Calculated properties

1. tetragonal YNi4P2 (space group P4_2/mnm, #136): r2SCAN a-axis resistivity at 300 K 58 μΩ cm, electrical resistivity along the c axis at 300 K 37 μΩ cm
2. orthorhombic FePd3Pt2 (space group Cmmm, #65): PBEsol a-axis resistivity at 300 K 5.7 μΩ cm, electrical resistivity along the b axis at 300 K 8.3 μΩ cm, electrical resistivity along the c axis at 300 K 8.0 μΩ cm
3. orthorhombic Ba2CuAu (space group Pmc2_1, #26): r2SCAN a-axis resistivity at 300 K 56 μΩ cm, electrical resistivity along the b axis at 300 K 73 μΩ cm, electrical resistivity along the c axis at 300 K 79 μΩ cm
4. trigonal TiV3Ga2C2 (space group P3m1, #156): r2SCAN a-axis resistivity at 300 K 27 μΩ cm, electrical resistivity along the c axis at 300 K 53 μΩ cm
5. orthorhombic LaRhGe2 (space group Cmcm, #63): r2SCAN a-axis resistivity at 300 K 26 μΩ cm, electrical resistivity along the b axis at 300 K 100 μΩ cm, electrical resistivity along the c axis at 300 K 21 μΩ cm
6. tetragonal ScFe4Al8 (space group I4/mmm, #139): PBEsol a-axis resistivity at 300 K 18 μΩ cm, electrical resistivity along the c axis at 300 K 33 μΩ cm
7. ScMgRh4Al2 (space group P4/mmm): r2SCAN a-axis resistivity at 300 K 5.0 μΩ cm, electrical resistivity along the c axis at 300 K 4.1 μΩ cm
8. TiPt8 (space group I4/mmm): r2SCAN a-axis resistivity at 300 K 13 μΩ cm, electrical resistivity along the c axis at 300 K 11 μΩ cm
9. orthorhombic ordered NiGe0.5Si0.5 (space group Pmc2_1, #26): r2SCAN a-axis resistivity at 300 K 9.8 μΩ cm, electrical resistivity along the b axis at 300 K 11 μΩ cm, electrical resistivity along the c axis at 300 K 9.6 μΩ cm
10. tetragonal Li2AgSn2 (space group I4_1/amd, #141): PBEsol + SOC a-axis resistivity at 300 K 15 μΩ cm, electrical resistivity along the c axis at 300 K 23 μΩ cm
11. orthorhombic MoP (space group Pnma, #62): r2SCAN a-axis resistivity at 300 K 32 μΩ cm, electrical resistivity along the b axis at 300 K 40 μΩ cm, electrical resistivity along the c axis at 300 K 71 μΩ cm
12. tetragonal Nb3P (space group P4_2/n, #86): PBEsol a-axis resistivity at 300 K 140 μΩ cm, electrical resistivity along the c axis at 300 K 160 μΩ cm
13. hexagonal Zr5Ir3 (space group P6_3/mcm, #193): r2SCAN a-axis resistivity at 300 K 210 μΩ cm, electrical resistivity along the c axis at 300 K 62 μΩ cm
14. oP10-CrB4: r2SCAN a-axis resistivity at 300 K 11 μΩ cm, electrical resistivity along the b axis at 300 K 13 μΩ cm, electrical resistivity along the c axis at 300 K 48 μΩ cm
15. orthorhombic TiW (space group Amm2, #38): PBEsol + SOC a-axis resistivity at 300 K 52 μΩ cm, electrical resistivity along the b axis at 300 K 25 μΩ cm, electrical resistivity along the c axis at 300 K 42 μΩ cm
16. tetragonal Fe4Ge (space group I4/m, #87): PBEsol a-axis resistivity at 300 K 17 μΩ cm, electrical resistivity along the c axis at 300 K 19 μΩ cm
17. hexagonal SrPtAs (space group P6_3/mmc, #194): PBEsol + SOC a-axis resistivity at 300 K 32 μΩ cm, electrical resistivity along the c axis at 300 K 680 μΩ cm
18. orthorhombic TaTe3 (space group Cmcm, #63): PBEsol + SOC a-axis resistivity at 300 K 25 μΩ cm, electrical resistivity along the b axis at 300 K 180 μΩ cm, electrical resistivity along the c axis at 300 K 87 μΩ cm
19. tetradymite-type Hf2PTe2: r2SCAN a-axis resistivity at 300 K 30 μΩ cm, electrical resistivity along the c axis at 300 K 260 μΩ cm
20. orthorhombic SrPd2Ga5 (space group Immm, #71): r2SCAN a-axis resistivity at 300 K 20 μΩ cm, electrical resistivity along the b axis at 300 K 32 μΩ cm, electrical resistivity along the c axis at 300 K 22 μΩ cm
21. tetragonal LaNiZnSn2 (space group P4/nmm, #129): PBEsol + SOC a-axis resistivity at 300 K 16 μΩ cm, electrical resistivity along the c axis at 300 K 54 μΩ cm
22. hexagonal Sc3NiPt2In3 (space group P-62m, #189): PBEsol + SOC a-axis resistivity at 300 K 76 μΩ cm, electrical resistivity along the c axis at 300 K 26 μΩ cm
23. orthorhombic YCu4Al (space group Cmmm, #65): r2SCAN a-axis resistivity at 300 K 14 μΩ cm, electrical resistivity along the b axis at 300 K 9.7 μΩ cm, electrical resistivity along the c axis at 300 K 9.4 μΩ cm
24. ThCr2Si2-type YIr2Si2: r2SCAN a-axis resistivity at 300 K 25 μΩ cm, electrical resistivity along the c axis at 300 K 11 μΩ cm
25. In (space group I4/mmm): r2SCAN a-axis resistivity at 300 K 10 μΩ cm, electrical resistivity along the c axis at 300 K 10 μΩ cm [lab value: resistivity = 8.33 μΩ cm (in the basal plane, 298 K), resistivity = 8 μΩ cm (tetragonal, single crystal, along c, 298 K)]
26. MnNi4 (space group Immm): PBEsol a-axis resistivity at 300 K 18 μΩ cm, electrical resistivity along the b axis at 300 K 28 μΩ cm, electrical resistivity along the c axis at 300 K 39 μΩ cm
27. SrCoSi (space group P4/nmm): r2SCAN a-axis resistivity at 300 K 20 μΩ cm, electrical resistivity along the c axis at 300 K 15 μΩ cm
28. orthorhombic YNi4Si (space group Cmmm, #65): r2SCAN a-axis resistivity at 300 K 19 μΩ cm, electrical resistivity along the b axis at 300 K 12 μΩ cm, electrical resistivity along the c axis at 300 K 15 μΩ cm
29. tetragonal ZrFePd6 (space group P4/mmm, #123): PBEsol a-axis resistivity at 300 K 8.9 μΩ cm, electrical resistivity along the c axis at 300 K 21 μΩ cm
30. V3Cu (space group Cmmm): r2SCAN a-axis resistivity at 300 K 22 μΩ cm, electrical resistivity along the b axis at 300 K 25 μΩ cm, electrical resistivity along the c axis at 300 K 32 μΩ cm
31. CaLaPt2 (space group Amm2): r2SCAN a-axis resistivity at 300 K 17 μΩ cm, electrical resistivity along the b axis at 300 K 18 μΩ cm, electrical resistivity along the c axis at 300 K 24 μΩ cm
32. CdI2-type TiTe2: r2SCAN a-axis resistivity at 300 K 63 μΩ cm, electrical resistivity along the c axis at 300 K 480 μΩ cm [lab value: resistivity = 439 μΩ cm (single crystal, 295 K)]